DFT-PBE run on Mo3S6Se2W in Cm, at a pressure of 2 GPa (remark: doubtful) finished: effective mass of electrons = 0.56 m_e
LDA+SOC run on zinc blende CSn in F-43m finished: cell volume per atom = 15.6 Å³/atom
PET-OMat-S (machine-learned potential) run on Al4Ni3Pt in P4/mmm finished: cell volume per atom = 12.7 Å³/atom
PET-OMat-S (machine-learned potential) run on Hf3O8Sn in Amm2, [001] axis strained uniaxially by -1.5% finished: cell volume per atom = 11.3 Å³/atom
PET-OMAD-S+D3(BJ) (machine-learned potential) run on ScGaN2 in Pmc21 finished: cell volume per atom = 12.4 Å³/atom
DFT-PBEsol run on AsGeNb2 in P63/mmc finished: DOS near EF (about ±0.2 eV) = 0.554 states/eV per atom
DFT-PBEsol run on Cd2HgSeTe2 in P3m1 finished: enthalpy of formation = -0.34 eV/atom
WC run on C3Si5 in R3m (remark: doubtful: it includes the strain energy of another functional's geometry) finished: enthalpy of formation = 0.20 eV/atom
PBE+U run on Eu2MgO9Ti3 in Fmm2 finished: highest spin moment of any atom = 6.630 μ_B
DFT-PBE run on BaO3Ti in Amm2, -4.5% equibiaxial strain in (010) finished: largest Ba–ligand distance in the first coordination shell = 2.972 Å, out-of-plane strain normal to (010) = 2.246 %
PET-OMat-S (machine-learned potential) run on S4SnZr in P-4m2 finished: cell volume per atom = 22.1 Å³/atom
DFT-PBEsol run on CSiW2 in R-3m finished: DOS near EF (about ±0.2 eV) = 0.617 states/eV per atom, average Fermi velocity = 5.150 10⁵ m/s
DFT-PBEsol run on HfO8TiZr2 in Pmm2 finished: enthalpy of formation = -3.41 eV/atom
Stillinger-Weber (force field) run on Hg2SeS in P-4m2 (remark: without LO-TO splitting) finished: maximum zone-center phonon frequency (no LO-TO splitting) = 338 cm⁻¹
DFT (LDA) run on HfO4Si in F-43m finished: enthalpy of formation = -3.23 eV/atom; vs experimental value: HfO4Si (I41/amd): formation enthalpy = -2050 kJ/mol (powder, 298 K, drop solution calorimetry)
DFT-PBEsol run on Mo5Ti in P4/mmm, [100] axis strained uniaxially by -2% (remark: doubtful: the k-mesh, or the interpolation on it, may be too coarse) finished: DOS near EF (about ±0.2 eV) = 0.540 states/eV per atom
PBE0@PBE run on ordered MoSe0.5Te1.5 in P-6m2, +1% equibiaxial strain in (0001) finished: calculated minimum direct band gap = 1.569 eV
DFT-PBEsol run on Ni2PdIn3 in Cmmm finished: cell volume per atom = 17.8 Å³/atom
DFT-PBE run on CdZnO2 in R3m finished: enthalpy of formation = -1.17 eV/atom
PBE+U run on As8EuLa3Pt5 in Amm2 finished: cell volume per atom = 22.1 Å³/atom
PET-OMAD-S+D3(BJ) (machine-learned potential) run on As2Ga7P4Sb in R3m, [0001] axis strained uniaxially by +0.75% finished: cell volume per atom = 21.3 Å³/atom
DFT-PBEsol run on Ca5Cl2Br8 in P4/n finished: calculated bandgap energy = 4.23 eV
DFT-PBEsol run on ordered Ta0.5Nb0.5 in P4/nmm finished: enthalpy of formation = 0.00 eV/atom
optB86b-vdW run on ordered Sn0.125Ge0.125Si0.75 in Cm, ordered Cm structure with 50% unlike-atom pairs finished: calculated bandgap energy = 0.20 eV
DFT-PBE run on BiRuO3 in R3m finished: net spin moment = 0.18 μ_B/atom
RPBE run on Cu finished: cell volume per atom = 12.4 Å³/atom; vs experimental value: volume = 11.49 Å³/atom (180 K, diffraction)
DFT-PBEsol run on wolframite InTaO4 in P2/c finished: calculated minimum direct band gap = 3.789 eV
PBE+D3(BJ) run on InS in C2/m finished: calculated bandgap energy = 0.73 eV; vs experimental value: InS (β, orthorhombic, Pnnm): band gap = 2.07 eV (indirect)
DFT-PBEsol run on CuPt-ordered In0.5Ga0.5P finished: Debye temperature (elastic) = 348.2 K
DFT (LDA) run on As2CdSi in P3m1 finished: cell volume per atom = 23.7 Å³/atom
optB88-vdW run on MoSSe in P3m1, constrained to the HfSSe lattice finished: average Fermi velocity = 1.583 10⁵ m/s
DFT (LDA) run on CGeSn2 in R3m finished: enthalpy of formation = 0.69 eV/atom